First-principles data

formula & symmetry & system & method & remark & result & experiment \\
\hline
SnGeTe2 & P4/mmm & - & DFT-LDA & - & formation energy -0.2 eV/atom & - \\
rhombohedral ScNbSe$_{3}$ & #148 & on the lattice of ScNbTe3 & DFT (PBE) & - & nearest-neighbor distance averaged over all atoms 2.680 Å; ⟨d$_{NN}$⟩ (Se site, 4-fold coordination) 2.781 Å & - \\
hexagonal Ga$_{2}$TeSe & #187 & at 4 GPa & PBE+D3(BJ) & without LO-TO splitting & ω$_{max}$(Γ) 318 cm-1 & - \\
monoclinic Li$_{4}$VCO$_{6}$ & #5 & - & MACE-MPA-0 (machine-learned potential) & - & minimum optical phonon frequency ω$_{min}$ at the Γ point (imaginary modes negative) 11.10 cm-1 & - \\
hexagonal K$_{6}$MgTe$_{4}$ & #186 & - & DFT (PBE) & - & V/N 41 Å³ per atom & - \\
Au2AgSn3 & P-3m1 & on the lattice of Au2CuSn3 & DFT (PBEsol) & - & nearest-neighbor distance averaged over all atoms 2.726 Å; ⟨d$_{NN}$⟩ (Ag site, 8-fold coordination) 2.775 Å & - \\
orthorhombic AuBiF$_{4}$ & #65 & - & DFT (PBEsol) & - & formation energy -1.5 eV/atom & - \\
tetragonal CuIr & #123 & - & DFT (PBEsol) & - & computed band gap 0.0 eV & - \\
tetragonal BaSnO$_{2}$S & #123 & - & DFT (PBEsol) & - & V/N 18 Å³ per atom & - \\
BaMnGe & P4/nmm & - & DFT-LDA & - & average DOS within approximately ±0.2 eV of the Fermi level 0.635 states/eV per atom; max. atomic spin moment m$_{s}$ 3.109 μ_B & ordered moment = 3.7 μB (for Mn, by neutron diffraction) \\
SiGe & P-3m1 & - & LAK & - & V/N 22 Å³ per atom & - \\
tetragonal TiRuNiSi$_{2}$ & #119 & - & DFT-LDA & - & average DOS within approximately ±0.2 eV of the Fermi level 0.610 states/eV per atom & - \\
orthorhombic MgSiN$_{2}$ & #33 & - & DFT (PBE) & - & ε$_{∞}$ (isotropic average) 4.325; long-wavelength index of refraction (isotropic average) 2.080 & - \\
Mg2SnTiO6 & P4/mmm & - & DFT (PBEsol) & - & crystal density 4.358 g cm⁻³; nearest-neighbor distance averaged over all atoms 2.064 Å; a-axis length 3.905 Å; c 7.774 Å; ⟨d$_{NN}$⟩ (Mg site, 12-fold coordination) 2.760 Å & - \\
diamond (C) & - & at 2 GPa & DFT (PBEsol) & - & average electron effective mass 0.39 mₑ & C (diamond, Fd-3m) at ambient pressure: electron mass = 0.386 m_e (single crystal, conductivity, time-resolved cyclotron resonance) \\
monoclinic Ag$_{2}$PdSn & #6 & - & DFT (PBEsol) & - & V/N 17 Å³ per atom & - \\
monoclinic In$_{3}$Na$_{5}$O$_{4}$ & #12 & - & SevenNet-0 (machine-learned potential) & - & incompressibility 40 GPa & - \\
trigonal LaLiO$_{2}$ & #156 & - & SevenNet-0 (machine-learned potential) & - & V/N 17 Å³ per atom & - \\
tetragonal Zn$_{2}$SSe & #115 & +3% biaxial strain in the (100) plane, other dimensions held & RPBE & - & computed direct band gap 1.484 eV & - \\
hexagonal In$_{2}$GaAlSe$_{6}$ & #187 & - & SevenNet-l3i5 (machine-learned potential) & - & V/N 26 Å³ per atom & - \\
GaAlAs2 & P-3m1 & - & MACE-MPA-0 (machine-learned potential) & without LO-TO splitting & ω$_{max}$(Γ) 221 cm-1 & - \\
orthorhombic Pt$_{3}$Ge$_{3}$BC & #38 & - & DFT (PBE) & doubtful & average DOS within approximately ±0.2 eV of the Fermi level 0.365 states/eV per atom & - \\
orthorhombic Mo3ReS8 & Imm2 & - & PBE+D3(BJ) & - & formation energy -0.9 eV/atom & - \\
monoclinic Sn$_{5}$Ge$_{3}$O$_{8}$ & #8 & at 0.5 GPa & DFT-LDA & - & average electron effective mass 0.35 mₑ & - \\
orthorhombic HfZrO$_{4}$ & #65 & +2.25% shear strain between [100] and [010] & DFT (PBE) & - & minimum optical phonon frequency ω$_{min}$ at the Γ point (imaginary modes negative) 106.4 cm-1; ε$_{∞}$ (isotropic average) 4.868; long-wavelength index of refraction (isotropic average) 2.206 & - \\
ScInN2 & R-3m & - & PET-OMat-S+D3(BJ) (machine-learned potential) & - & incompressibility 176 GPa & - \\
NaSrIn3P4 & P-43m & - & r2SCAN+rVV10 & - & average electron effective mass 0.08 mₑ & - \\
Sn2Ge3Se4Te & I4mm & - & DFT (PBE) & doubtful: it includes the strain energy of another functional's geometry & formation energy -0.2 eV/atom & - \\
tetragonal CrCuInAl & #99 & - & PET-OMat-S (machine-learned potential) & not the ground state & V/N 15 Å³ per atom & - \\
Ag4In & P-6m2 & +3.6% biaxial strain in the (0001) plane, other dimensions held & r2SCAN meta-GGA & - & average DOS within approximately ±0.2 eV of the Fermi level 0.253 states/eV per atom & - \\
GdPtAl & Pnma & - & PBE+U & - & max. atomic spin moment m$_{s}$ 6.930 μ_B & - \\
monoclinic MnZnCl$_{2}$Br$_{2}$ & #12 & on the lattice of MnNiCl2Br2 & DFT (PBE) & - & magnetic moment per atom 0.8 Bohr magnetons per atom & - \\